Calculated properties

Compound  Space group  Case  Theory  Calculated VBM–CBM gap [eV]  lab value
cuprite dicopper oxide  -  -  HSE  2.10  band gap = 2.1 eV (direct)
ordered Cd0.8Hg0.2Te  #160  -  r2SCAN+rVV10  0.64  Cd0.8Hg0.2Te (alloy, F-43m): band gap = 1.05 eV (300 K, optical transmission)
theta-aluminium oxide  -  (001) biaxial strain, ε = +0.5%  TPSS  4.48  unstrained Al2O3 (θ, C2/m): band gap = 7.4 eV
Mg4CuGaO6  #10  -  LDA  0.38  -
HfGeSi4N8  #82  under uniaxial strain of +1.5% in the [001] direction  revPBE  2.63  -
GeSi2O6  #5  (001) biaxial strain, ε = -1.2%  LAK  5.57  -
Ga3Al4PAs6  Cm  -1% biaxial strain in the (100) plane  HSE06@PBE  1.99  -
carbon dioxide  #180  -  B3LYP  8.75  -
BST 50/50  #6  under uniaxial strain of -3% in the [100] direction  HSE  3.31  Ba0.5Sr0.5TiO3 (alloy, Pm-3m): optical gap = 3.96 eV (film)
copper indium selenide  #194  -  PW91  0.00  CuInSe2 (phase not stated): band gap = 1.05 eV (single crystal, 4.2 K, exciton ground-state line plus exciton binding energy; Se-annealed, photoluminescence)
ordered NiSi0.25Ge0.75  #31  -  GGA-PBEsol  0.00  -
hexagonal gallium(III) nitride  -  (0001)-plane biaxial strain: +1.5%, cell clamped out of plane  PBE0@PBE  3.33  unstrained GaN (2H, P63mc): band gap = 3.39 eV (direct)
rock-salt titanium mononitride  #225  under uniaxial strain of +0.75% in the [111] direction  revPBE  0.00  unstrained TiN (rock-salt (B1), Fm-3m): band gap = 0 eV (a metal, no gap)
ZrSiC2  P63mc  -  mBJ  1.20  -
ordered Si0.5Ge0.5  #156  uniaxially strained by +2% along [0001], zero transverse strain  GW (G0W0 from PBE)  0.80  Si0.5Ge0.5 (alloy, amorphous): optical gap = 1.43 eV (film, hydrogenated a-Si,Ge:H, about 50 at.% Ge, magnetron sputtered, Tauc plot)
In4TeSe2S  Fmm2  -3% biaxial strain in the (001) plane  GGA-PBE  0.00  -